Calculated properties

* hexagonal Fe2P: GGA-PBE atomic volume 11 Å³/atom [experiment: volume = 11.46 Å³/atom (diffraction)]